In the lab, TiO2 (P42/mnm) shows a volume of 10.39 Å³/atom (300 K, diffraction). According to r2SCAN, TiO₂ (titanium oxide) [P4₂/nmc] has a mean atomic volume of 9.8 A^3/atom. According to GW (G0W0@PBE), ZrPtS4 [P2/m] (-4.5% biaxial strain in the (100) plane) (remark: doubtful: the step to a band edge, which was taken from another method's bands, may not hold here) has a calculated smallest valence-to-conduction band gap at the same k-point of 1.257 eV. According to TPSS, intermetallic MnFePtNi [Pmmm] (remark: not the ground state) has a net magnetization of 1.45 μ_B/atom. According to r2SCAN, In₂AlAs₃ (indium aluminum arsenide) [Pm] has an electron effective mass m* of 0.06 m0. At the LDA level, TaW₂MoP₄ (tantalum tungsten molybdenum phosphide) [Pmm2] (uniaxial [100] strain of +3%) shows a density of states N(E) averaged over approximately EF ± 0.2 eV of 0.410 states/eV per atom. In experiments on In (I4/mmm), the density is 7.31 g/cm³ (face-centred tetragonal, 293 K). According to PBE, bct In has a density ρ of 6.940 g/cm^3. At the mBJ level, ScLuSi₂O₇ [C2] (remark: doubtful) shows a hole conductivity effective mass (directional harmonic mean) of 3.485 m0. Experiment gives MgCl2 (R-3m) a band gap of 9.2 eV. At the r2SCAN+D4 level, MgCl2 [Pmma] shows a calculated smallest valence-to-conduction band gap at the same k-point of 5.186 eV. At the PBEsol level, BaTiNi2Sb2 [R3m] shows a calculated electronic band gap of 0.00 eV. At the vdW-DF2 level, GaSbN₂ [P3m1] (P = 0.5 GPa) (remark: without LO-TO splitting) shows a highest Γ-point phonon frequency of 549 1/cm. In experiments on unstrained ZnS (8H, P63mc), the band gap is 3.83 eV. At the LDA level, 8H-ZnS (uniaxial [0001] strain of +4.5%) shows a calculated smallest valence-to-conduction band gap at the same k-point of 2.057 eV. According to LDA, CdZnS₂ (cadmium zinc sulfide) [P3m1] (38% unlike-species pairs, P3m1 ordering) has a calculated electronic band gap of 1.45 eV. According to LDA, rock-salt YN [Fm-3m] (-0.8% biaxial strain in the (001) plane) has an elastic strain energy of 2.349 meV atom⁻¹ and an avg. in-plane stress (+ = tension) of -3.467 GPa. At the revPBE+D3(BJ) level, Zn₂GeSiN₄ [Pc] (+1.5% isotropic strain within the (010) plane) (remark: doubtful) shows a hole conductivity effective mass (directional harmonic mean) of 1.103 m0. According to PBEsol, Sr₂Mn₂O₅ (strontium manganese oxide) [P4/mmm] (FM) has a lattice constant a of 5.419 Å, a c-axis length of 3.707 Å, a density ρ of 5.569 g/cm^3 and an average nearest-neighbor distance ⟨dNN⟩ of 2.048 Å. At the PET-OMAD-S+D3(BJ) (machine-learned potential) level, NaLiSe (sodium lithium selenide) [F4̄3m] (-0.75% isotropic strain within the (001) plane) shows an elastic strain energy of 0.463 meV atom⁻¹ and an avg. in-plane stress (+ = tension) of -0.484 GPa. According to PBE, cubic TiSrO₃ ([110], [001] shear strain component = +2.25%) has a minimum optical phonon frequency ω_min at the Γ point (imaginary modes negative) of -149.6 1/cm. At the vdW-DF-cx level, Ga2NAs [Cm] (+0.5% biaxial strain in the (001) plane) shows a density of states N(E) averaged over approximately EF ± 0.4 eV of 0.082 states/eV per atom, an elastic strain energy of 0.367 meV atom⁻¹ and an avg. in-plane stress (+ = tension) of 0.779 GPa. At the PBEsol level, Cd₂OS [P3m1] (+3.6% biaxial (0001) strain at constant perpendicular cell length) shows an average nearest-neighbor distance ⟨dNN⟩ of 2.314 Å, a shortest Cd–neighbor distance in the first coordination shell of 2.200 Å and a maximum first-shell Cd–neighbour separation r_max of 2.568 Å. In experiments on WP (Pnma), the volume is 14.39 Å³/atom (diffraction). At the PBE level, WP (tungsten phosphide) [P6̄m2] shows a mean atomic volume of 14.7 A^3/atom. According to PBE+D3(BJ), WS₂ (tungsten sulfide) [P6₃/mmc] (+1.2% isotropic strain within the (0001) plane) has an out-of-plane strain ε⊥ for the (0001) orientation of -0.378 %. At the PBE level, ScVGe₄ (scandium vanadium germanide) [F222] (-0.5% isotropic strain within the (010) plane) shows a lattice constant a of 5.072 Å, a b-axis length of 8.743 Å, a c-axis length of 8.884 Å, a density ρ of 6.515 g/cm^3, an average nearest-neighbor distance ⟨dNN⟩ of 2.658 Å and a shortest V–neighbor distance in the first coordination shell of 2.662 Å. According to rSCAN, SrFe2P4O14 [P-1] (+3% biaxial strain in the (001) plane, other dimensions held) (remark: not the ground state; doubtful) has an electron effective mass m* of 6.30 m0. According to PBEsol, KNaCr₂Se₄ (potassium sodium chromium selenide) [C2/m] (opposite spins on successive (100) layers) has a net magnetization of 0.00 μ_B/atom.